DFT results

Calculations on TaVS5 in No. 65 with LAK (remark: doubtful: it includes the strain energy of another functional's geometry) yield a ΔH_f of -0.51 eV/atom.

With PBE+D3, we obtain for wurtzite cadmium sulfide in No. 186 a ΔH_f of -0.73 eV/atom. In the lab, it shows a formation enthalpy of -162 kJ/mol (α (hexagonal), 298 K).

Calculations on perovskite cesium calcium fluoride with PBEsol yield a ΔH_f of -3.47 eV/atom.

Calculations on BaSr2Ti3O9 in No. 65 with BLYP (remark: doubtful: it includes the strain energy of another functional's geometry) yield a ΔH_f of -3.44 eV/atom.

Calculations on IrNi3GeSi3 in Pm with SCAN (remark: doubtful: it includes the strain energy of another functional's geometry) yield a ΔH_f of -0.52 eV/atom.

With PBE+U, we obtain for YCoFeO4 in No. 2 a ΔH_f of -2.41 eV/atom.

Calculations on Ir4AlGa3 in No. 229 with PET-MAD-S 1.6 (machine-learned potential) yield a ΔH_f of -0.59 eV/atom.

Calculations on YSi2TaO8 in No. 119 with SevenNet-0 (machine-learned potential) yield a ΔH_f of -2.96 eV/atom.

With PET-MAD-S 1.6 (machine-learned potential), we obtain for Zn2STe in No. 156 (P3m1 atomic arrangement with 12% mixed pairs) a ΔH_f of -0.73 eV/atom.

With LDA, we obtain for nickel monosilicide in No. 225 (remark: doubtful: it includes the strain energy of another functional's geometry) a ΔH_f of -0.03 eV/atom. When NiSi (Pnma) is measured, the formation enthalpy is -86.3 kJ/mol, or -0.447 eV/atom.

Calculations on HfVO4 in No. 119 with PBE (remark: doubtful: it includes the strain energy of another functional's geometry) yield a ΔH_f of -2.91 eV/atom.

Calculations on Ag2AuAsCl6 in No. 225 with PBEsol yield a ΔH_f of -0.14 eV/atom.

With PBEsol, we obtain for TaNbW2Si8 in Cmm2 (Cmm2 order with 25% unlike pairs) a ΔH_f of -0.49 eV/atom.

With optB88-vdW, we obtain for a sheet of CdBi2SnS6 a ΔH_f of -0.29 eV/atom.

With SevenNet-0 (machine-learned potential), we obtain for GaBNSb in No. 160 a ΔH_f of 0.01 eV/atom.

With PET-MAD-S 1.6 (machine-learned potential), we obtain for L12 MgAg3 a ΔH_f of -0.12 eV/atom.

With PBEsol, we obtain for Li2SrTaNbO7 in No. 129 a ΔH_f of -2.84 eV/atom.

With PBEsol, we obtain for Fe2CoCu in Cmmm a ΔH_f of 0.09 eV/atom.

With PET-MAD-S 1.6 (machine-learned potential), we obtain for Rb5PCl2 in No. 123 a ΔH_f of -1.14 eV/atom.

Calculations on MoReSe4 in No. 187 with PBE+D3(BJ) yield a ΔH_f of -0.38 eV/atom.

Calculations on SiGeF8 in No. 12 with LDA (remark: doubtful: it relaxed to a cell whose proportions differ from the given one's by over 8%) yield a ΔH_f of -2.88 eV/atom.

Calculations on Co2Cl3I3 in No. 38 with rev-vdW-DF2 yield a ΔH_f of -0.60 eV/atom.

With PBE, we obtain for Nb5N6 in No. 193 a ΔH_f of -1.14 eV/atom.

Calculations on Pb2TaSnO6 in No. 123 with MACE-MPA-0 (machine-learned potential) yield a ΔH_f of -1.87 eV/atom.

With PBE+U, we obtain for Hg2CoF6 in No. 58 a ΔH_f of -1.90 eV/atom.

Calculations on TlCrS2 in No. 166 with PBEsol (remark: not the ground state) yield a ΔH_f of -0.51 eV/atom.

Calculations on cubic lanthanum aluminate with PBE yield a ΔH_f of -3.31 eV/atom. When La2Al2O6 (R-3c) is measured, the formation enthalpy is -3588 kJ/mol (298 K).

Calculations on Zr4C3N in No. 166 with PBE (remark: doubtful: it includes the strain energy of another functional's geometry) yield a ΔH_f of -1.16 eV/atom.

Calculations on Hf3CN in R-3 with PBE yield a ΔH_f of -1.14 eV/atom.

Calculations on Nb3Ru2Al7 in No. 69 with PBEsol yield a ΔH_f of -0.24 eV/atom.

Calculations on SnHfS2Se2 in No. 156 with optB88-vdW yield a ΔH_f of -1.01 eV/atom.

With PBE, we obtain for BaSnHf2O6 in P4/mmm (remark: doubtful: it includes the strain energy of another functional's geometry) a ΔH_f of -2.95 eV/atom.